Crystal; Symmetry; Theory; Result; lab value
La3Mg3Ir2Pd intermetallic; P-62m, #189; r²SCAN; "nearest-neighbour Mg–Pd distance 2.74 angstrom; nearest-neighbour Mg–Ir distance 2.96 angstrom; nearest-neighbour La–Ir distance 3.07 angstrom"; -
Ti3VFe8 intermetallic; R3m, #160; r²SCAN; "mean net atomic charge of Ti from Bader analysis 1.29 e; mean net atomic charge of V from Bader analysis 0.83 e; mean net atomic charge of Fe from Bader analysis -0.59 e"; -
TlCuPaTe3 (thallium copper protactinium telluride); Cmcm, #63; r²SCAN+rVV10 shifted to the HSE06 gap; "refractive index n along [100] at λ = 589 nm 3.39; b-axis refractive index at 589 nm 3.13; index of refraction along c at a wavelength of 589 nm 3.37"; -
K2LaAcO4 (potassium lanthanum actinium oxide); P2/m, #10; r²SCAN; "number of electrons in occupied 3p states per K atom 5.9; normalized first moment of the occupied K 3p projected density of states about the VBM -12.69 eV; number of electrons in occupied 5d states per La atom 1.2; normalized first moment of the occupied La 5d projected density of states about the VBM -1.51 eV; number of electrons in occupied 4f states per La atom 0.2; normalized first moment of the occupied La 4f projected density of states about the VBM -0.75 eV"; -
Li3Cu3MnO8 (lithium copper manganese oxide); R-3m, #166; r²SCAN; volume per atom 9.2 Å^3/atom; -
BiIrS2 (bismuth iridium sulfide); R-3m, #166; r²SCAN; mean imaginary part of the interband dielectric function from 800 to 2500 nm 6.5; -
ordered Ba0.25Ca0.75F2; Pm-3m, #221; r²SCAN; "Pugh's ratio B/G 2.28; longitudinal sound velocity 5.77 km s⁻¹; transverse acoustic velocity 3.04 km s⁻¹; mean sound velocity vm 3.40 km s⁻¹; Debye temperature 410 K; κph,min 1.1 W/m·K"; -
Mo2P4O15; P21; r²SCAN+U; "number of electrons in occupied 4d states per Mo atom 3.5; normalized first moment of the occupied Mo 4d projected density of states about the VBM -4.39 eV; number of electrons in occupied 3p states per P atom 1.0; normalized first moment of the occupied P 3p projected density of states about the VBM -6.45 eV; number of electrons in occupied 2p states per O atom 4.9; normalized first moment of the occupied O 2p projected density of states about the VBM -3.94 eV"; -
Am; P6_3/mmc, #194; r²SCAN; "americium 6d density of states at the Fermi energy per eV per americium atom 0.61; americium 5f density of states at the Fermi energy per eV per americium atom 0.33"; -
Ra2EuBiO6; C2/m; r²SCAN; Eu spin moment magnitude (with SOC) 5.88 Bohr magnetons; -
Ti10GeBi6; P-31m, #162; r²SCAN; "electric field gradient Vzz at Ge -3.18 ×10²¹ V/m²; quadrupole asymmetry parameter for germanium 0.00; magnitude of e²qQ/h at the Ge site 15.1 MHz; Ge NQR frequency ν_NQR (highest line) 2.51 MHz; electric field gradient Vzz at Bi 21.8 ×10²¹ V/m²; quadrupole asymmetry parameter for bismuth 0.97"; -
Cu2MnAl Heusler alloy; Fm-3m; r²SCAN; "elastic tensor component C11 153 GPa; elastic tensor component C12 121 GPa; elastic tensor component C44 113 GPa"; C11 = 136.1 GPa (300 K, sound velocities), C12 = 97.3 GPa (bcc, 298 K), C44 = 94 GPa (bcc, 298 K)
Ca2Co2SiC; Immm; r²SCAN; product of resistivity and electron mean free path along the least favourable axis 346 ×10⁻¹⁶ Ω m²; -
BaCa2Ag2Sn2 intermetallic; R-3m, #166; r²SCAN; "colour parameter L* 75; colour parameter a* -1; CIE b* 1; CIELAB chroma 1"; -
Pb4CmF11; R3m; r²SCAN; formation energy -2.95 eV atom⁻¹; -
ordered SrIn0.5Ga1.5; Fmmm, #69; r²SCAN; "unscreened free-carrier plasma energy ħω_p 3.65 eV; smallest principal Drude plasma energy ħω_p 2.81 eV; lowest plasmon energy ħω_pl 11.35 eV; Q_LSP (−ε′/ε″) at 633 nm 0.15; solar energy absorption of an opaque layer 53 %; T_lum (film thickness 10 nm) 40 %"; -
Ni2TaGa intermetallic; P6_3/mmc, #194; r²SCAN; "reflectance at a wavelength of 450 nm 53 %; reflectance at a wavelength of 550 nm 55 %; reflectance at a wavelength of 633 nm 47 %; reflectance at a wavelength of 650 nm 45 %"; -
Zr4AlPN2; P-6m2, #187; r²SCAN; "zirconium 4d density of states at the Fermi energy per eV per zirconium atom 0.44; aluminum 3p density of states at the Fermi energy per eV per aluminum atom 0.22; phosphorus 3p density of states at the Fermi energy per eV per phosphorus atom 0.059; nitrogen 2p density of states at the Fermi energy per eV per nitrogen atom 0.053"; -
Ta4Nb5In; P4/mmm; r²SCAN; "number of electrons in occupied 5p states per In atom 2.3; normalized first moment of the occupied In 5p projected density of states about EF -2.80 eV"; -
IrMoO6 (iridium molybdenum oxide); P2_1/c, #14; r²SCAN; "iridium 5d density of states at the Fermi energy per eV per iridium atom 0.43; molybdenum 4d density of states at the Fermi energy per eV per molybdenum atom 0.048; oxygen 2p density of states at the Fermi energy per eV per oxygen atom 0.12"; -
Ca8PdSn2 intermetallic; C2/m, #12; r²SCAN; "volume-normalized absorption cross section of a small nanosphere in water (400–700 nm) 24 μm²/μm³; volume-normalized absorption cross section of a small nanosphere in water (700–1350 nm) 7.2 μm²/μm³"; -
CoInTiS3; P21/m; r²SCAN; "electric field gradient Vzz at Co 1.76 ×10²¹ V/m²; quadrupole asymmetry parameter for cobalt 0.85; magnitude of e²qQ/h at the Co site 17.9 MHz; Co NQR frequency ν_NQR (highest line) 3.55 MHz; electric field gradient Vzz at In 6.66 ×10²¹ V/m²; quadrupole asymmetry parameter for indium 0.96"; -
SrCuPu2N4 (strontium copper plutonium nitride); Cmcm, #63; r²SCAN; "Cu spin moment magnitude (with SOC) 0.16 Bohr magnetons; Pu spin moment magnitude (with SOC) 3.23 Bohr magnetons; N spin moment magnitude (with SOC) 0.20 Bohr magnetons; total spin moment (SOC included) 6.70 μB per formula unit"; -
Ca2MgPt4Ge3 (calcium magnesium platinum germanide); P-4m2, #115; r²SCAN; "mean net atomic charge of Ca from Bader analysis 1.45 e; mean net atomic charge of Mg from Bader analysis 1.58 e; mean net atomic charge of Pt from Bader analysis -1.27 e; mean net atomic charge of Ge from Bader analysis 0.19 e"; -